Simulation summary

## MgIrAl2 (Fm-3m), neutral Ir-on-Al antisite, 32-atom cell
PBE results
average outward breathing displacement of the defect's nearest neighbours: 0.009 Å
greatest distance moved by any host atom: 0.366 Å

## WSSe (P-6m2), niobium replacing tungsten (next to 6 S), site fraction 1/8
PBE+D3(BJ) results
substitutional energy: -1.0 eV

## BiSbTe3, neutral bismuth antisite on the antimony site in a sheet, 20-atom simulation cell, with respect to the elemental phases
PBE results
formation energy E_f: -0.3 eV

## GaAs (R-3m), neutral gallium antisite on the arsenic site, 28-atom supercell
r2SCAN results
average outward breathing displacement of the defect's nearest neighbours: -0.010 Å
greatest distance moved by any host atom: 0.024 Å

## InAl2As3(11-20) (P3m1), slab thickness = 8.2 Å
PBE results
E_vac − E_CBM: 4.0 eV

## MgTa2O6(001) (P42/mnm), slab thickness = 4.6 Å
PBE0@PBE results
E_vac − E_CBM: 4.6 eV

## TiNb2Al9(100) (C2/m), slab thickness = 20.4 Å
PBE results
N(E) within ~0.2 eV of E_F: 0.429 states/eV per atom

## TaMoS4 (P-6m2)
optB88-vdW results
N(E) within ~0.4 eV of E_F: 0.337 states/eV per atom

## NiCu2(110) (C2/m), slab thickness = 7.4 Å
MACE-MPA-0 (machine-learned potential) results
surface energy: 1.8 J/m^2

## ZrTiO4 (I-4m2), (100) surface, 3.9 Å film
PBE results
E_vac − E_CBM: 3.6 eV

## Cu2Al3 (I4/mmm), (101) surface, 10.9 Å film
PBEsol results
surface energy: 1.3 J/m^2

## Eu4Se3S (Pm-3m)
PBEsol results
magnetic moment: 3.5 Bohr magnetons per atom

## Ti7NbN8 (C2/m), neutral vacant nitrogen site (site 3 of 4), 32-atom simulation cell, with respect to the elemental phases
PBEsol results
formation energy E_f: 2.6 eV

## Ga6Te3Se2S, sheet
LDA results
remark: doubtful
ionization energy: 5.1 eV

## Sn4Sb2BrCl (P2/m)
PBE results
ρ: 5.486 g/cm^3
mean nearest-neighbour distance: 3.112 Å
average distance from Cl to its 6 nearest neighbors: 3.237 Å
average distance from Br to its 6 nearest neighbors: 3.262 Å

## Co(001) (Fm-3m), slab thickness = 3.5 Å
RPBE results
N(E) within ~0.2 eV of E_F: 1.220 states/eV per atom
spin polarization near the Fermi level: -73.69 %
largest local magnetic moment (spin contribution): 1.798 μB

## NbZrS2Te2 (P2/m), sheet, 1 layer
r2SCAN+rVV10 results
remark: doubtful: the k-mesh, or the interpolation on it, may be too coarse
N(E) within ~0.2 eV of E_F: 0.598 states/eV per atom

## KBe2BO3F2 (R32), chlorine replacing oxygen, site fraction 1/12
r2SCAN results
total spin magnetic moment of the cell: 1 μB
largest local magnetic moment (spin contribution): 0.122 μB

## tetradymite-type Bi2Se2Te
HSE06@PBE results
calculated VBM–CBM gap: 1.2 eV
experimental value: Bi2Se2Te (alloy, R-3m): band gap = 0.25 eV (ARPES at 10-80 K)

## PdPtTe2 (R3m), (11-20) surface, 6.0 Å film
PBE results
mean nearest-neighbour distance: 2.617 Å
film thickness measured between the outermost atomic centers: 4.295 Å
shortest nearest-neighbor distance: 2.608 Å

## MoGeSi(110) (I4mm), slab thickness = 11.5 Å
LDA results
work function φ: 4.6 eV

## Sc2TiSiO7(010) (Cm), slab thickness = 8.7 Å
r2SCAN results
ionization energy: 6.6 eV

## Pb3Se2Te(010) (C2/m), slab thickness = 20.2 Å
r2SCAN results
E_vac − E_CBM: 4.2 eV

## AlGaSb2 (P3m1)
PET-OMAD-S (machine-learned potential) results
Voigt–Reuss–Hill shear modulus: 26.36 GPa
Hill Young's modulus E_H: 67.00 GPa
elastic tensor component C11: 85.22 GPa
elastic tensor component C12: 33.42 GPa
elastic tensor component C13: 25.03 GPa
elastic tensor component C33: 101.2 GPa

## NiPS3 (C2/m), neutral vacant nickel site, 30-atom simulation cell, with respect to the elemental phases
vdW-DF2 results
remark: doubtful: it includes the strain energy of another functional's geometry
formation energy E_f: 1.1 eV

## zinc-blende AlN(110), slab thickness = 9.3 Å
PET-OMAD-S (machine-learned potential) results
surface energy: 2.4 J/m^2

## TaPtS3Se (P3m1), chlorine replacing sulfur (site 2 of 3), site fraction 1/12
rev-vdW-DF2 results
N(E) within ~0.4 eV of E_F: 0.411 states/eV per atom

## Al2B4P5N (C222)
RPBE results
remark: doubtful: it includes the strain energy of another functional's geometry
ΔE_f: -0.1 eV atom⁻¹

## Ga4Al2P5As (Pmm2), neutral vacant phosphorus site (site 1 of 5), 48-atom supercell
PBEsol results
remark: doubtful
total spin magnetic moment of the cell: 0.333 μB
largest local magnetic moment (spin contribution): 0.032 μB

## TiMoTe4, bismuth replacing titanium in a sheet, 16.7% Bi-doped
PBEsol results
N(E) within ~0.4 eV of E_F: 0.655 states/eV per atom

## PbGe(110) (F-43m), slab thickness = 11.4 Å
PBE results
surface energy: 0.5 J/m^2

## GeSiN2O (Cc)
LDA results
ΔE_f: -1.4 eV atom⁻¹